DFT results

According to r²SCAN+U, TiFe2BaO6 (P3m1) has a cell volume per atom of 11.9 A^3/atom. According to r2SCAN meta-GGA, PtHf4Si5 (P2_1/m) has a cell volume per atom of 16.6 A^3/atom. According to r²SCAN+U, Ru2NiCuO6 (C2/m) has a cell volume per atom of 11.5 A^3/atom. According to r2SCAN meta-GGA, half-Heusler NiZrGe (F-43m) has a cell volume per atom of 16.7 A^3/atom. According to r2SCAN meta-GGA, trisodium borate (Na3BO3) (P2_1/c) has a cell volume per atom of 11.9 A^3/atom. When it is measured, the volume is 12.18 Å³/atom (diffraction). According to r2SCAN meta-GGA, Cu2SiO3 (P2_1) has a cell volume per atom of 14.1 A^3/atom. According to r2SCAN meta-GGA, Na4PbTi3C8N16 (R-3m) has a cell volume per atom of 12.2 A^3/atom. At the r2SCAN meta-GGA level, ZnCo2B (P-6m2) shows a cell volume per atom of 10.0 A^3/atom. According to r2SCAN meta-GGA, CuLa3O5 (P2_1/c) has a cell volume per atom of 18.6 A^3/atom. According to r²SCAN+rVV10, Be2ZnSe3 (Cc) has a cell volume per atom of 18.7 A^3/atom. According to r2SCAN meta-GGA, InAuBaO4 (P2_1/c) has a cell volume per atom of 16.0 A^3/atom. According to HSE06 hybrid DFT, TiPdO4 (Cmmm) has a cell volume per atom of 10.3 A^3/atom.